Simulation summary

[PBEsol] RaFAt(100) surface (P4/nmm), d_slab = 9.6 Å: calculated VBM–CBM gap = 2.77 eV
[HSE06] Ba2CuAg3O4 (C2/m): calculated VBM–CBM gap = 3.03 eV
[HISS] W4Rh5Zn(110) surface (P4/mmm), d_slab = 5.8 Å: calculated VBM–CBM gap = 0.00 eV
[HSE06] MgCdSSe (P4/mmm), (110) surface, 13.6 Å film: calculated VBM–CBM gap = 0.78 eV
[PBEsol+DMFT] Co3NiCu3 (Fmm2): calculated VBM–CBM gap = 0.00 eV
[HSE03] Ti2WRh(110) surface (P4/mmm), d_slab = 6.6 Å: calculated VBM–CBM gap = 0.00 eV
[HSE06] InGa5N6 (C2): calculated VBM–CBM gap = 2.46 eV
[HSE06] triclinic CuWO4 (P-1) (remark: not the ground state): calculated VBM–CBM gap = 2.93 eV [measured: band gap = 2.3 eV (triclinic, wolframite-related, 300 K, optical absorption)]
[HSE06] Ba4Rh2AuZn(11-20) surface (P-6m2), d_slab = 6.8 Å: calculated VBM–CBM gap = 0.00 eV
[PBEsol] BaRh2Zn2 (I4/mmm), (100) surface, 4.5 Å film: calculated VBM–CBM gap = 0.00 eV
[r2SCAN] Fe5Ga(100) surface (C2/m), d_slab = 13.8 Å: calculated VBM–CBM gap = 0.00 eV
[LDA] In3GaSe2S2 (Cm): calculated VBM–CBM gap = 1.12 eV
[HSEsol] CsLaTe2 (R-3m): calculated VBM–CBM gap = 2.19 eV
[PBEsol] Ag2CdGeSe2Te2 (P1) (remark: doubtful: the gap is so narrow that the bands may be crossed or inverted): calculated VBM–CBM gap = 0.06 eV
[SOGGA] Pd4CuSn (C2/m): calculated VBM–CBM gap = 0.00 eV
[r2SCAN+rVV10] CoPdSi (P4/nmm): calculated VBM–CBM gap = 0.00 eV
[HSE06] VPd5Au2(100) surface (I4/mmm), d_slab = 7.9 Å: calculated VBM–CBM gap = 0.00 eV
[LDA] InGaAlTe3 (Cm): calculated VBM–CBM gap = 1.07 eV
[HSE06] V4Ni2P3(010) surface (Amm2), d_slab = 20.9 Å: calculated VBM–CBM gap = 0.00 eV
[HSE06] MgZn2HgTe4 (I-4): calculated VBM–CBM gap = 1.70 eV
[HSE06] Fe5O8(110) surface (C2/m), d_slab = 4.8 Å: calculated VBM–CBM gap = 1.03 eV
[optPBE-vdW] In3GaAl3N7 (Cm): calculated VBM–CBM gap = 1.07 eV
[HISS] arsenopyrite-type FeAsSe(010) surface, d_slab = 5.8 Å: calculated VBM–CBM gap = 0.87 eV [measured: bulk FeAsSe (P21/c): band gap = 0.6 eV (Arrhenius slope of resistivity)]
[HSE06+D3] Al2InGaSe2S2 (Cm): calculated VBM–CBM gap = 2.28 eV